First-principles data

AuCuSnBi (space group P3m1), neutral Au vacancy, supercell of 36 atoms by PBE → density of states within about 0.4 eV of the Fermi level 0.410 states/eV per atom
CuInSSe (space group Pmm2), neutral In vacancy, supercell of 32 atoms by PBEsol → calculated gap between filled and empty levels 0.000 eV
LaAgF₄ (space group R3̄m), neutral native F interstitial, supercell of 24 atoms by PBEsol → largest shift of a host atom 1.454 Å
Hf₂SnS₆ (space group C2/m), ultrathin sheet, 1 monolayer by HSE06@PBE → calculated band gap 2.0 eV
YScAl₂N₄ (space group Pmm2) by PET-OMat-S+D3(BJ) (machine-learned potential) → volume 11 Å³ per atom
Ti₃Ta₃Al₂C₄ (space group P3̄m1) by LAK → density of states within about 0.4 eV of the Fermi level 0.263 states/eV per atom
Li (space group Im3̄m), (110)-oriented surface, thickness t = 14.6 Å by SevenNet-0 (machine-learned potential) → surface energy 0.3 J/m²
Mo₃Se₂S₄, ultrathin sheet by PBE → electron affinity 4.1 eV
Mn₂V₂O₇ (space group C2/m), Zr-for-vanadium substitution, 1-in-6 replacement by PBEsol → net spin moment of the cell 29 μB, largest spin moment on one atom 3.610 μB
InGa₃N₂As₂ (space group Amm2) by PBE → density of states within about 0.4 eV of the Fermi level 0.152 states/eV per atom
L12 Cu₃Pt, (111)-oriented surface, thickness t = 4.3 Å by LDA → work function 5.5 eV
TiSiO₄ (space group C2), B-for-Si substitution, 1-in-6 replacement by SevenNet-l3i5 (machine-learned potential) → substitution energy 3.3 eV
TiCrO₄ (space group Cmmm) by SevenNet-0 (machine-learned potential) → shear modulus (Hill average) 68.48 GPa, Young's modulus (Hill average) 182.2 GPa
ordered W₀.₅Mo₀.₅Si₂ (space group P4/mmm), (101)-oriented surface, thickness t = 11.9 Å by PW91 → density of states within about 0.2 eV of the Fermi level 0.434 states/eV per atom
Mg2Zn3Te5 (space group R3m), (010) surface, 6.6 Å film by PBEsol → calculated smallest direct gap 2.103 eV
CsRbSiBrI₅ (space group Imm2) by LDA (remark: doubtful: it includes the strain energy of another functional's geometry) → formation energy -1.3 eV per atom
rock-salt SrO (space group Fm3̄m), (001)-oriented surface, thickness t = 15.6 Å by HSE06 → calculated smallest direct gap 3.415 eV [expt.: SrO (Fm-3m): smallest direct gap 5.79 eV (at X, at an unstated temperature, by optical measurements, on a single crystal)]
Mo3WS8 (space group Imm2), Bi substituting for Mo (site 2 of 2), 1 in 6 by rVV10 (remark: doubtful) → net spin moment of the cell 0.161 μB, largest spin moment on one atom 0.034 μB
alpha-SnO (space group P4/nmm), neutral Sn vacancy, 32-atom cell by LDA → density of states within about 0.4 eV of the Fermi level 0.126 states/eV per atom
ε-In₂S₃, (0001)-oriented surface, thickness t = 11.6 Å by WC → electron affinity 5.9 eV
MgAlB₄ (space group Immm) by r2SCAN → lattice constant a 3.039 Å, lattice constant b 5.249 Å, lattice constant c 6.658 Å
ordered MgS₀.₅Se₀.₅ (space group R3̄m), (112̄0)-oriented surface, thickness t = 9.4 Å by HSE03 → calculated smallest direct gap 1.762 eV
AlSe (space group C2/m), ultrathin sheet, 5L by HSE06@PBE → calculated smallest direct gap 2.869 eV
HfZrVTiO₈ (space group Pm) by PBEsol → mean distance from Zr to its 5 nearest neighbours 2.033 Å, mean distance from V to its 5 nearest neighbours 1.867 Å